First-principles data

1. Ca₂BiBr in R3̄m: r²SCAN lowest zone-centre optic mode frequency (negative when imaginary) 40.11 1/cm
2. In₃AsS₃ in Cm, +4.5% uniaxial strain along [001]: AM05 strain energy per atom 7.800 meV/atom, uniaxial stress (tension positive) 1.953 GPa
3. rhombohedral BiFeO3 in R3c, -2% biaxial strain in the (10-10) plane: DSH net magnetic moment μ 0.00 μB/atom [experiment: BiFeO3 (perovskite): saturation moment per atom = 0.01 μB (in a saturating field, 5 K, weak ferromagnetism of canted antiferromagnet, epitaxial film, SQUID magnetometry)]
4. Ba₃Ca₃Bi₂SbH₃ in R32: HSE03 lowest zone-centre optic mode frequency (negative when imaginary) 37.67 1/cm
5. Tl₃Ga₃S₃Te₂Se in P31m: LDA elastic stiffness coefficient c44 12.44 GPa, ν_VRH 0.297
6. MgCd₂ZnSe₄ in Pm: evGW@r2SCAN theoretical smallest direct gap 2.549 eV
7. Ca₄Ir₂Pt₂C₃N in Fmmm: LAK mean density of states in a window of roughly ±0.4 eV centred on EF 0.356 states/eV per atom
8. Li₂CdSiSeSTe₂ in Cm: r²SCAN heat of formation -0.82 eV per atom
9. TiRuGa in Imma: PET-OMat-S (machine-learned potential) lowest zone-centre optic mode frequency (negative when imaginary) -111.0 1/cm
10. Ga₃AlSeS₅ in Cm: GGA-PBEsol hole effective mass (harmonic mean over directions) 0.858 m0
11. GaAl₄Sb₅ in I4̄m2: PET-OMAD-S+D3(BJ) (machine-learned potential) (remark: without LO-TO splitting) ω_max(Γ) 350 1/cm
12. ScAlN₂ in R3m, at 6 GPa: r²SCAN lattice constant a 3.220 Å, lattice parameter c 16.10 Å, volumetric mass density 3.443 g/cm3, average nearest-neighbor distance 1.927 Å, shortest Sc–neighbor distance in the first coordination shell 2.023 Å, largest Sc–ligand distance in the first coordination shell 2.119 Å
13. La3CoAl3Si2 in P-62m: HSE03 mean atomic volume 21.5 Å³/atom
14. TaSiP in P4/nmm: r²SCAN mean atomic volume 15.1 Å³/atom
15. Ti₂WAl in P4/mmm: r2SCAN-L mean density of states in a window of roughly ±0.2 eV centred on EF 0.596 states/eV per atom, average Fermi velocity 3.937 10⁵ m/s
16. Hg2SeTe in P3m1, +1.5% uniaxial strain along [1-100]: r²SCAN strain energy per atom 0.704 meV/atom, uniaxial stress (tension positive) 0.511 GPa
17. CdNSe₂S in P1̄: rVV10 bulk modulus K 41 GPa
18. Cs₃TeH in Pm3̄m: WC theoretical E_gap 2.20 eV
19. rubidium hexachlorotellurate(IV) (Rb₂TeCl₆) in I4/m: vdW-DF3-opt1 mean atomic volume 28.5 Å³/atom [experiment: Rb2TeCl6 (Fm-3m): volume = 29.66 Å³/atom (diffraction)]
20. Ag₂CS₃ in P2₁/m: r²SCAN (remark: doubtful: the gap is so narrow that the bands may be crossed or inverted) theoretical smallest direct gap 0.567 eV
21. Cd₄SSeTe₂ in R3m: HSE mean atomic volume 31.1 Å³/atom
22. LaCuAuGe₂ in F222: optB88-vdW mean density of states in a window of roughly ±0.4 eV centred on EF 0.283 states/eV per atom
23. Ga₃AlN₃P in R3m: GGA-PBEsol mean atomic volume 13.1 Å³/atom
24. Ag2H6N2IBr in Pm: optB88-vdW mean atomic volume 15.1 Å³/atom